Computed values

Calculations on Mg2Zn2SiGeO8 (Imm2) with SevenNet-l3i5 (machine-learned potential) yield an average volume per atom of 10 Å³ per atom.
With r2SCAN+rVV10, we obtain for Y5Sc3In4N12 (I-4m2) an average volume per atom of 13 Å³ per atom.
Calculations on selenium disulfide (SeS2) (C2) with revPBE+D3(BJ) (remark: doubtful: it relaxed to a cell whose proportions differ from the given one's by over 8%) yield an average volume per atom of 22 Å³ per atom.
Calculations on Na3Li3Sb2 (P3m1) with MACE-MPA-0 (machine-learned potential) yield an average volume per atom of 25 Å³ per atom.
With DFT-PBEsol, we obtain for GeS (R3m) an average volume per atom of 19 Å³ per atom. When GeS (Pnma) is measured, the volume is 20.48 Å³/atom (diffraction).
With DFT-r2SCAN, we obtain for calcium fluoride (CaF2) (Fm-3m) an average volume per atom of 13 Å³ per atom. In the lab, it shows a volume of 13.59 Å³/atom (diffraction).
Calculations on Na2TaNbO6 (P4/mmm) with MACE-MPA-0 (machine-learned potential) yield an average volume per atom of 13 Å³ per atom.
Calculations on CdAlInTe4 (I-4) with PET-OMat-S+D3(BJ) (machine-learned potential) yield an average volume per atom of 33 Å³ per atom.
With PET-OMat-S (machine-learned potential), we obtain for TiAu3 (I4/mmm) an average volume per atom of 17 Å³ per atom.
With DFT-PBEsol, we obtain for V2HfSi (Fm-3m) (remark: doubtful) an average volume per atom of 14 Å³ per atom.
Calculations on Sc2VN3 (P-3m1) with DFT-PBE yield an average volume per atom of 10 Å³ per atom.
With DFT-PBE, we obtain for ScGeSi (F222) an average volume per atom of 19 Å³ per atom.
With PBE+D3, we obtain for Sb4Se3SI4 (Pm) an average volume per atom of 33 Å³ per atom.
With DFT-PBEsol, we obtain for WMo (Pmmm) an average volume per atom of 16 Å³ per atom.
Calculations on Hf2NbN3 (Immm) with SevenNet-0 (machine-learned potential) yield an average volume per atom of 12 Å³ per atom.
With MEAM (force field), we obtain for FeMn (Pm-3m) an average volume per atom of 12 Å³ per atom.